Simulation summary

| Compound | Symmetry | System | Method | Result | measured |
|---|---|---|---|---|---|
| Ge3N4 | I-43d, no. 220 | - | DFT-PBEsol | volumetric mass density 5.755 g/cm3; mean NN distance 1.849 Å; cell length a 6.812 Å; closest interatomic contact involving germanium 1.849 Å | Ge3N4 (hexagonal): density 5.25 g/cm³ (powder, 298 K) |
| SnIn2Se4 | I-4m2, no. 119 | - | DFT-r2SCAN | volumetric mass density 5.978 g/cm3; mean NN distance 2.704 Å; cell length a 5.783 Å; c-axis lattice parameter 11.04 Å; mean bond length between the In site and its 6 nearest neighbours 2.823 Å | - |
| Na2Cd3S4 | P-43m | - | DFT-PBEsol | volumetric mass density 3.831 g/cm3; mean NN distance 2.589 Å; cell length a 6.052 Å; mean bond length between the S site and its 5 nearest neighbours 2.609 Å | - |
| Zn2SeS | P-4m2 | - | DFT-PBEsol | volumetric mass density 4.850 g/cm3; mean NN distance 2.357 Å; cell length a 3.883 Å; c-axis lattice parameter 5.490 Å; mean bond length between the Zn site and its 4 nearest neighbours 2.378 Å | - |
| pyrochlore Bi2Sn2O7 | Fd-3m, no. 227 | +1.5% (001) biaxial strain | DFT-PBEsol | volumetric mass density 8.345 g/cm3; mean NN distance 2.146 Å; minimum first-shell coordination distance d_min of Sn 2.079 Å; maximum first-shell Sn–neighbour separation r_max 2.093 Å; strain along the (001) plane normal -1.247 % | - |
| Co4TiGe | P-6m2 | - | DFT-PBEsol | volumetric mass density 8.685 g/cm3; mean NN distance 2.358 Å; cell length a 3.998 Å; c-axis lattice parameter 4.920 Å; mean bond length between the Ti site and its 11 nearest neighbours 2.503 Å | - |
| CuSnO3 | R-3, no. 148 | - | DFT (LDA) | volumetric mass density 7.002 g/cm3; mean NN distance 2.018 Å; cell length a 5.254 Å; c-axis lattice parameter 13.70 Å; mean bond length between the Cu site and its 6 nearest neighbours 2.082 Å | - |
| C15 SrAl2 | - | - | DFT-PBEsol | volumetric mass density 3.416 g/cm3; mean NN distance 3.065 Å; cell length a 8.196 Å; mean bond length between the Al site and its 6 nearest neighbours 2.898 Å | a = 8.325 Å; SrAl2 (orthorhombic, Imma): density 3.12 g/cm³ |